r²SCAN+D4 run on H2O2 (P41212) finished: V/N = 7.4 Å³/atom; vs experiment: volume = 8.24 Å³/atom (diffraction)
r²SCAN run on MoSi2N4 (P63/mmc) finished: V/N = 10.4 Å³/atom
r²SCAN+rVV10 run on SbOCl (C2/m) finished: V/N = 21.6 Å³/atom; vs experiment: SbOCl (P21/c): volume = 22.66 Å³/atom (diffraction)
r²SCAN run on Cs2(N3)Cl (I4/mmm) finished: V/N = 27.6 Å³/atom
r²SCAN+rVV10 run on SCl4 (P2/c) finished: V/N = 25.3 Å³/atom
r²SCAN+D4 run on LuBi2ScO6 (R3) finished: V/N = 14.3 Å³/atom
HSE run on BiBO3 (R-3c) finished: V/N = 13.0 Å³/atom; vs experiment: BiBO3 (P21/c): volume = 13.07 Å³/atom (diffraction)
r²SCAN+rVV10 run on K2CuGaP2 (Ibam) finished: V/N = 21.4 Å³/atom
GGA-PBEsol run on ScTiMo2C4 (P-3m1) finished: V/N = 10.3 Å³/atom
r²SCAN run on Nb2Pd3S8 (Pbam) finished: V/N = 20.8 Å³/atom
r²SCAN+rVV10 run on Lu2Ir2Ge (Immm) finished: V/N = 18.9 Å³/atom
r²SCAN run on Nb2AuZn3 (R-3m) finished: V/N = 15.5 Å³/atom
r²SCAN+D3 run on 3R-Nb2CS2 finished: V/N = 15.7 Å³/atom; vs experiment: volume = 15.76 Å³/atom (diffraction)
r²SCAN+rVV10 run on BaSc2Te4 (Pnma) finished: V/N = 32.0 Å³/atom
HSE run on KBiTi2O6 (R3) finished: V/N = 14.9 Å³/atom
r²SCAN run on Ba2AlNbO6 (Fm-3m) finished: V/N = 12.7 Å³/atom
GGA-PBE run on Li5Cu2Ge2 (P-3m1) finished: V/N = 13.9 Å³/atom
r²SCAN+rVV10 run on BeF2 (P1) finished: V/N = 15.3 Å³/atom; vs experiment: BeF2 (P6222): volume = 12.43 Å³/atom (diffraction)
r²SCAN+U run on NiGe3F6 (P3m1) finished: V/N = 21.0 Å³/atom
r²SCAN run on ThNi3Zn2 (P6/mmm) finished: V/N = 15.0 Å³/atom
r²SCAN run on Y3Os2Ge3 (Cmcm) finished: V/N = 20.1 Å³/atom
HSE run on Sr2CdAs2 (Cmc21) finished: V/N = 29.1 Å³/atom; vs experiment: volume = 28.52 Å³/atom (150 K, diffraction)
LDA run on ThHgBiN (P4/nmm) finished: V/N = 22.3 Å³/atom
r²SCAN run on ThBeGa2Si (I4mm) finished: V/N = 17.5 Å³/atom